First-principles data

crystal & space group & method & result & measured \\
\hline
BaPdSi₃ & I4mm, tetragonal & PBEsol & bulk modulus B 91 GPa & - \\
CoSb₂O₆ & P-31m, trigonal & r2SCAN+U & density 6.32 g/cc; E_compound − E_competing phases 82 meV/atom & - \\
ZrNbO4F & P2221 & G0W0 from r2SCAN & G₀W₀ onset energy for fast impact ionization by hot electrons 9.21 eV; calculated G0W0 quasiparticle gap used in the ionisation rate calculation 5.32 eV; onset energy of fast impact ionization for holes (G0W0) 16.2 eV; G0W0 electron lifetime at 15 eV above the CBM 1.29 fs & - \\
YNi₂Ga₅ & Immm, orthorhombic & r2SCAN, at 300 K with vibrations & r2SCAN volume at 300 K including vibrational effects 16.19 Å3/atom & - \\
chalcopyrite BeSiAs2 & I-42d & strained cells' levels (r2SCAN, without spin-orbit coupling) & deformation potential Ξ of the conduction band 2.7 eV & - \\
Cu2GaAlTe4 & I-4 & r2SCAN+rVV10 & net spin moment 0.00 μB/atom & - \\
double perovskite Ca₃WO₆ & - & r2SCAN & κL along a at 300 K (BTE, r2SCAN) 2.81 W/mK; BTE-calculated b-direction phonon thermal conductivity κph at 300 K in r2SCAN 2.62 W/mK; phonon thermal conductivity along the c axis at 300 K from r2SCAN Boltzmann transport calculations 2.73 W/mK; cutoff MFP giving half of the total lattice thermal conductivity at 300 K by the BTE with the r2SCAN meta-GGA 19.9 nm; isotopically pure average lattice thermal conductivity at 300 K (r2SCAN, BTE) 2.75 W/mK; fractional four-phonon contribution to the inverse lifetime of heat-carrying phonons at 300 K from Boltzmann transport theory at the r2SCAN level 17.3 % & - \\
Ruddlesden-Popper Sr₂TiO₄ & I4/mmm, tetragonal & r2SCAN & κL along a at 300 K (BTE, r2SCAN) 6.57 W/mK; BTE-calculated b-direction phonon thermal conductivity κph at 300 K in r2SCAN 6.57 W/mK; phonon thermal conductivity along the c axis at 300 K from r2SCAN Boltzmann transport calculations 5.06 W/mK; cutoff MFP giving half of the total lattice thermal conductivity at 300 K by the BTE with the r2SCAN meta-GGA 11.8 nm; isotopically pure average lattice thermal conductivity at 300 K (r2SCAN, BTE) 6.08 W/mK; fractional four-phonon contribution to the inverse lifetime of heat-carrying phonons at 300 K from Boltzmann transport theory at the r2SCAN level 10.9 % & Sr2TiO4 (I4/mmm): thermal conductivity = 2.9 W/(m K) (film, 200 nm, along c, 295 K, time-domain thermoreflectance) \\